Bulk modulus: calculated and measured

lacunar spinel GaV4S8 (F-43m)
- expt.: 116.3 GPa (single crystal, 295 K, single-crystal synchrotron X-ray diffraction in a diamond anvil cell)
- calculated, RPBE: 65 GPa
- calculated, r²SCAN: 81.1 GPa
- calculated, r2SCAN0: 65.1 GPa
- calculated, BLYP: 57.8 GPa
- calculated, r2SCAN+D4: 85 GPa
- calculated, revPBE: 67.3 GPa
- calculated, LDA: 98.1 GPa
- calculated, GGA-PBEsol: 89.9 GPa

hexagonal Al4SiC4
- expt.: 182 GPa (powder, 295 K, energy-dispersive synchrotron X-ray diffraction to 6 GPa)
- calculated, the RPA on the bulk modulus (on r2SCAN's orbitals): 175 GPa
- calculated, GGA-PBEsol: 174.5 GPa
- calculated, SevenNet-l3i5 (machine-learned potential): 166.4 GPa
- calculated, r2SCAN+rVV10: 181 GPa
- calculated, r²SCAN: 180 GPa
- calculated, GGA-PBE: 153 GPa

celestine (SrSO4)
- expt.: 81.9 GPa (celestine, adiabatic)
- calculated, SCAN: 74.5 GPa
- calculated, r2SCAN+D3: 70.6 GPa
- calculated, r2SCAN+rVV10: 72 GPa

filled skutterudite CeFe4P12 (Im-3)
- expt.: 162 GPa (filled skutterudite, high-pressure X-ray diffraction)
- calculated, PBE0: 165 GPa
- calculated, LDA: 186 GPa
- calculated, GGA-PBE: 160 GPa
- calculated, RPA, on the r2SCAN structure: 196 GPa
- calculated, RPBE: 151 GPa
- calculated, GGA-PBEsol: 178 GPa
- calculated, OFR2: 166 GPa
- calculated, HSE: 162 GPa

CrF3 (R-3c)
- expt.: 29.2 GPa
- calculated, r2SCAN+rVV10: 51 GPa
- calculated, r²SCAN: 42 GPa
- calculated, r2SCAN+U: 44 GPa

Ga (Cmce)
- expt.: 56.9 GPa (300 K)
- expt.: 57 GPa (298 K)
- calculated, GGA-PBEsol: 60.69 GPa
- calculated, r²SCAN: 63.9 GPa
- calculated, PET-OMAD-S (machine-learned potential): 56.81 GPa
- calculated, GGA-PBE: 49.35 GPa

barite-type BaCrO4
- expt.: 53 GPa
- calculated, rev-vdW-DF2: 53.7 GPa
- calculated, r2SCAN+rVV10: 59.5 GPa
- calculated, r²SCAN: 54.9 GPa
- calculated, vdW-DF3-opt2: 55.3 GPa
- calculated, r2SCAN+D4: 56.9 GPa
- calculated, optB88-vdW: 54.7 GPa
- calculated, RPA, on the r2SCAN structure: 54.7 GPa
- calculated, LAK: 58.5 GPa

GdAlO3 perovskite
- expt.: 203 GPa (perovskite, isotropic aggregate)
- calculated, GGA-PBEsol: 197 GPa
- calculated, BEEF-vdW: 181 GPa
- calculated, r2SCAN+D3: 208 GPa
- calculated, GGA-PBE: 183 GPa
- calculated, HSE: 202 GPa
- calculated, LDA: 211 GPa
- calculated, PBE0: 203 GPa
- calculated, BLYP: 174 GPa